## rhombohedral K2Li2SrP2 (R-3m)
DFT-r2SCAN results
volume: 30 Å³ per atom

## tetragonal W4Ni (I4/m)
MACE-MPA-0 (machine-learned potential) results
volume: 15 Å³ per atom

## monoclinic In4GaAlAs6 (Cm), (001) in-plane biaxial strain of -0.8%
DFT-PBEsol results
volume: 26 Å³ per atom

## tetragonal Mn3FePd4 (P4/mmm)
PET-OMat-S (machine-learned potential) results
remark: not the ground state
volume: 15 Å³ per atom

## orthorhombic ordered Mg0.2Zn0.8O (Immm)
DFT-PBEsol results
volume: 10 Å³ per atom

## pyrite iridium oxide, P = 5 GPa
DFT-PBEsol results
volume: 9 Å³ per atom
experimental value: IrO2 (P42/mnm) at ambient pressure: volume = 10.68 Å³/atom (diffraction)

## orthorhombic InGa3Al2N6 (C222)
DFT (LDA) results
volume: 11 Å³ per atom

## rhombohedral Ag2AuSn4 (R-3m), P = 2.5 GPa
DFT-PBEsol results
volume: 23 Å³ per atom

## tetragonal CdInGaGeN4 (I-4), -2% [100] uniaxial strain
DFT-r2SCAN results
volume: 13 Å³ per atom

## MgCd3Se4 (C2/m), +3% uniaxial strain along [100]
DFT-HSE06 results
volume: 23 Å³ per atom

## Ba2Pt3CuSn4 (P-4m2), at 1 GPa
DFT-PBEsol results
volume: 23 Å³ per atom

## hexagonal CoAl3 (P6_3/mmc), +2.25% [0001] uniaxial strain
HSE12s results
volume: 14 Å³ per atom

## chalcopyrite ZnSnAs2 (I-42d), -0.75% biaxial strain in the (001) plane
N12 results
volume: 25 Å³ per atom
experimental value: unstrained ZnSnAs2 (I-42d): volume = 25.04 Å³/atom (diffraction)

## NaTiS2 (P-3m1), at 15 GPa
SCAN+rVV10 results
volume: 15 Å³ per atom
experimental value: NaTiS2 (R-3m) at ambient pressure: volume = 17.87 Å³/atom (diffraction)

## rhombohedral ordered Sc0.2In0.6Al0.2N (R3m)
DFT-r2SCAN results
volume: 14 Å³ per atom

## Ca3LaSe4 (Cmmm)
DFT-r2SCAN results
volume: 27 Å³ per atom